Computed values

- MgCu2O4 in I41/a: DFT (LDA) formation energy from the elements -1.31 eV/atom
- hexagonal FeTe in P6₃/mmc: DFT-r2SCAN formation energy from the elements 0.09 eV/atom
- orthorhombic FeB₄ in Pnnm: rev-vdW-DF2 DOS near E_F (about ±0.4 eV) 0.363 states/eV per atom
- Th5Sb3 in P63/mcm: PET-MAD-S 1.6 (machine-learned potential) average volume per atom 30.3 Å^3/atom
- LiVF3 in R-3, +1% biaxial strain in the (0001) plane: mBJ calculated bandgap energy 4.91 eV
- PtAl2 in Fm-3m, on the lattice of PtIn2: MACE-MPA-0 (machine-learned potential) lowest zone-center optical phonon frequency (negative if imaginary) 99.90 cm^-1
- orthorhombic AuSn₄ in Ccce, constrained to the PdSn₄ lattice: DFT-PBEsol DOS near E_F (about ±0.2 eV) 0.420 states/eV per atom
- orthorhombic BC₂N in P222₁, +2% axial strain in the [001] direction: MACE-MPA-0+D3(BJ) (machine-learned potential) average volume per atom 6.0 Å^3/atom
- NbW2MoSe8 in Imm2, +1.5% biaxial strain in the (010) plane: GFN1-xTB (tight binding) DOS near E_F (about ±0.4 eV) 0.318 states/eV per atom, energy relative to the unstrained structure 4.453 meV atom⁻¹, average in-plane stress (tensile positive) 2.389 GPa
- Bi5SbSeTe8, sheet, +2% biaxial strain in its plane: DFT-r2SCAN avg. NN distance r_NN 3.083 Å, vertical distance between the top and bottom atoms 7.361 Å, minimum first-shell distance around Bi 3.063 Å, longest Bi bond length in the first coordination shell 3.263 Å
- hexagonal MoSSe in P6̄m2, uniaxial ε_[112̄0] = +3%, ε_⊥ = 0: rev-vdW-DF2 calculated bandgap energy 0.40 eV; vs observed: MoSSe (P3m1): optical gap 1.78 eV (film, 1 layer, 0 K, photoluminescence of the neutral exciton)
- InSe, two-dimensional crystal: DFT-PBE lowest zone-center optical phonon frequency (negative if imaginary) 36.04 cm^-1
- TiTe₂, two-dimensional crystal: DFT (LDA) electron work function 5.08 eV
- cubic PbTiO₃, Pm-3m starting model: DFT (LDA) calculated bandgap energy 1.59 eV
- triclinic Na₄Cr₆TlO₁₂ in P1̄: DFT-r2SCAN max. atomic spin moment m_s 2.900 μB
- rhombohedral SnSi₄C₅ in R3m, -0.8% axial strain in the [0001] direction: GFN1-xTB (tight binding) direction-averaged hole mass m_h (harmonic mean) 1.184 m_0, energy relative to the unstrained structure 0.943 meV atom⁻¹, uniaxial stress (+ tensile, − compressive) -3.240 GPa
- ZrTi3O8 in C2/m, at 12 GPa: GW (G₀W₀@PBE) calculated smallest valence-to-conduction band gap at the same k-point 3.833 eV
- monoclinic KBiZr₂O₆ in C2/m: DFT-PBE incompressibility 76 GPa
- tetragonal CdHg₃Br₈ in P4̄2m, -1% isotropic strain within the (001) plane: PET-OMAD-S+D3(BJ) (machine-learned potential) energy relative to the unstrained structure 0.230 meV atom⁻¹, average in-plane stress (tensile positive) -0.123 GPa
- trigonal MgAl₂SnO₆ in P3̄m1: PBE+D3 (remark: doubtful: the gap is so narrow that the bands may be crossed or inverted) calculated bandgap energy 0.10 eV
- trigonal MgMnTe₂ in P3̄m1: PET-OMat-S (machine-learned potential) (remark: not the ground state) lowest zone-center optical phonon frequency (negative if imaginary) 87.25 cm^-1
- hexagonal K₂VCS in P6̄m2: DFT (LDA) DOS near E_F (about ±0.2 eV) 0.654 states/eV per atom, spin polarization near the Fermi level 31.98 %, max. atomic spin moment m_s 1.207 μB
- tetragonal LiAlI₄ in I4₁md: PBE0@PBE calculated bandgap energy 2.89 eV
- rhombohedral In₃Ga₂P₂As₃ in R3m, +1% isotropic strain within the (0001) plane: r²SCAN+rVV10 calculated bandgap energy 0.29 eV